Calculated properties

La4FeSb2Se10 in Pbcm was studied in revPBE, where its volume equals 26.3 Å3/atom. In the lab, it shows a volume of 25.19 Å³/atom (293 K, diffraction).